First-principles data

AgCuNb<sub>4</sub> (P4mm) / r2SCAN / cell volume per atom 16.9 Å³ per atom
As<sub>4</sub>Ga<sub>4</sub>InP (R3m), biaxial ε<sub>∥</sub> = -0.75%, (0001) plane / r2SCAN+D4 / cell volume per atom 22.8 Å³ per atom
As<sub>4</sub>CdSn<sub>2</sub>Zn (I-4), at 6 GPa / PBE0-1/3 / cell volume per atom 24.5 Å³ per atom
NiO<sub>3</sub>Sn (R-3) / r2SCAN / cell volume per atom 11.1 Å³ per atom
3R-NbS<sub>2</sub> / rVV10 / cell volume per atom 20.0 Å³ per atom
BeTe<sub>2</sub>Zn (Pmn2<sub>1</sub>), ε_[001] = -1.2%, uniaxial / PBEsol / cell volume per atom 24.7 Å³ per atom
Br<sub>2</sub>FrK (R-3m) / PBEsol / cell volume per atom 41.8 Å³ per atom
ferroelectric LiNbO<sub>3</sub> / r2SCAN / cell volume per atom 10.6 Å³ per atom [experiment: volume 10.55 Å³/atom (diffraction)]